Compound & Symmetry & Case & Functional & Remark & Result & measured \\
\hline
Zn2SeTe & R3m & - & Stillinger-Weber (force field) & - & atomic volume 25.6 A^3/atom & - \\
NbWTa2Ge8 & Pmmm & - & AM05 & - & electronic DOS in a window of about ±0.4 eV centered on the Fermi energy 0.281 states/eV per atom & - \\
zinc-blende cadmium sulfide & F$\bar{4}$3m & (111) in-plane biaxial strain of +1.5% & PBEsol & doubtful & static k value 10.2 & unstrained CdS (wurtzite, zincblende): static permittivity 8.9 (300 K) \\
MoTiN & P3m1 & - & TPSS & - & electronic DOS in a window of about ±0.2 eV centered on the Fermi energy 0.422 states/eV per atom; mean magnitude of the group velocity on the Fermi surface 4.856 10⁵ m/s & - \\
β-yttrium disilicate & C2/m & - & RPBE & - & theoretical smallest valence-to-conduction band gap at the same k-point 5.259 eV & - \\
GaCaSrSbO$_{6}$ & I$\bar{4}$ & - & HSE06@PBE & - & theoretical smallest valence-to-conduction band gap at the same k-point 3.502 eV & - \\
InBi$_{2}$SbTe$_{6}$ & R3m & - & PBE+D3(BJ) & - & atomic volume 32.2 A^3/atom & - \\
ordered Hf$_{0.5}$Zr$_{0.5}$Se$_{3}$ & - & 2D sheet, under an in-plane biaxial strain of +1% & r2SCAN & doubtful & ionization energy 5.57 eV & - \\
ZnMnO$_{3}$ & R32 & - & PBEsol & - & atomic volume 9.6 A^3/atom & - \\
HfZrSe4 & - & sheet, +1% biaxial strain in its plane & HSE06@PBE & - & theoretical energy gap 1.46 eV & - \\
ZrSi$_{3}$C$_{3}$Sn & P3m1 & - & PET-OMAD-S (machine-learned potential) & without LO-TO splitting & highest Γ-point phonon frequency 856 cm⁻¹ & - \\
ordered In$_{0.25}$Al$_{0.75}$Sb & Pmm2 & - & PET-OMAD-S (machine-learned potential) & doubtful: it relaxed to a cell whose proportions differ from the given one's by over 8% & atomic volume 29.1 A^3/atom & - \\
SnAu$_{4}$Ag & P$\bar{6}$m2 & - & BLYP & - & ΔE$_{f}$ 0.01 eV per atom & - \\
MoSeTe & - & 2D sheet, constrained to the HfSeTe lattice & WC & - & theoretical energy gap 0.00 eV & - \\
GeSnSTe & P4/mmm & under 3 GPa pressure & PBE & - & atomic volume 25.1 A^3/atom & - \\
RuNbSb & F$\bar{4}$3m & constrained to the NbCoSb lattice & MACE-MPA-0 (machine-learned potential) & - & lowest zone-center optical phonon frequency (negative if imaginary) 238.4 cm⁻¹ & - \\
hcp hafnium & P6$_{3}$/mmc & - & r2SCAN & - & atomic volume 22.5 A^3/atom & volume 22.35 Å³/atom (diffraction) \\
Ni$_{3}$Fe$_{2}$Mn & C2/m & -3% strain applied along the [100] axis & PBEsol & - & net spin moment 1.24 μB/atom & - \\
Eu2Ru3Ga5 & Ibam & - & PBE+U & - & ΔE$_{f}$ -0.32 eV per atom & - \\
TiMnPr$_{2}$O$_{6}$ & Fm$\bar{3}$m & - & r2SCAN & not the ground state; doubtful: it includes the strain energy of another functional's geometry & ΔE$_{f}$ -3.14 eV per atom & - \\
NbCuO$_{3}$ & R3c & - & SevenNet-0 (machine-learned potential) & without LO-TO splitting & highest Γ-point phonon frequency 781 cm⁻¹ & - \\
Sc2InGaN4 & C2 & - & LDA & - & total energy with respect to the Pmm2-ordered phase 5.492 meV/atom & - \\
Ti$_{3}$NbSi$_{2}$Ge$_{2}$ & Pmmm & -0.75% strain applied along the [001] axis & PBE & - & longest Ge–X distance (X = first-shell neighbor) 2.971 angstrom; mean transverse strain ε$_{trans}$ 0.318 % & - \\
FeCoSe$_{2}$ & P$\bar{4}$m2 & - & r2SCAN+rVV10 & - & mean magnitude of the group velocity on the Fermi surface 3.833 10⁵ m/s & - \\